First-principles data

Experimentally, NbN (hexagonal epsilon-NbN, P63/mmc) has a bulk modulus of 373.3 GPa (ceramic, 300 K, ultrasonic interferometry). With r2SCAN meta-GGA, we obtain for WC-type NbN a bulk modulus B of 332 GPa.
In experiments on As (R-3m), the bulk modulus is 41.2 GPa (single crystal, single-crystal X-ray diffraction in helium at room temperature). Calculations on rhombohedral As with PBE+D3(BJ) yield a bulk modulus B of 57 GPa.
Calculations on ordered Mg₀.₇₅Cd₀.₂₅Te [No. 215] with PET-MAD-S 1.6 (machine-learned potential) yield a bulk modulus B of 36 GPa.
With PET-OMAD-S (machine-learned potential), we obtain for W₃HfC₄ [No. 215] a bulk modulus B of 246 GPa.
When GaAs (F-43m) is measured, the bulk modulus is 75.5 GPa (300 K, adiabatic). Calculations on rock-salt GaAs with DFT (PBE) yield a bulk modulus B of 71 GPa.
Experimentally, CdSe (P63mc) has a bulk modulus of 53.2 GPa (ultrasonics). Calculations on wurtzite CdSe [P63mc] with DFT-LDA yield a bulk modulus B of 58 GPa.
With MACE-MPA-0 (machine-learned potential), we obtain for Zn₃Mn [No. 221] (remark: not the ground state) a bulk modulus B of 90 GPa.
Calculations on Mo₃NbN₄ [No. 12] with PET-MAD-S 1.6 (machine-learned potential) yield a bulk modulus B of 286 GPa.
Experiment gives CuCl (F-43m) a bulk modulus of 39.3 GPa (sphalerite). With MACE-MPA-0 (machine-learned potential), we obtain for γ-CuCl a bulk modulus B of 37 GPa.
Calculations on ordered Sn₀.₂Si₀.₈C [No. 160] with PET-OMat-S (machine-learned potential) yield a bulk modulus B of 179 GPa.
Calculations on MgSnO3 [Pm-3m] with DFT (PBE) yield a bulk modulus B of 154 GPa.
In experiments on FeCo (Pm-3m), the bulk modulus is 188 GPa (300 K). Calculations on FeCo [No. 221] with PET-OMat-S (machine-learned potential) yield a bulk modulus B of 179 GPa.
With rSCAN, we obtain for antiperovskite Ca3PbO [Pm-3m] (at 1 GPa) a bulk modulus B of 61 GPa.
Calculations on Ag₂Na [No. 227] with DFT (PBEsol) yield a bulk modulus B of 58 GPa.
Calculations on AlCu₂Ag [No. 166] with PET-MAD-S 1.6 (machine-learned potential) yield a bulk modulus B of 123 GPa.
With DFT (PBE), we obtain for SnSc₃Ge [No. 221] a bulk modulus B of 64 GPa.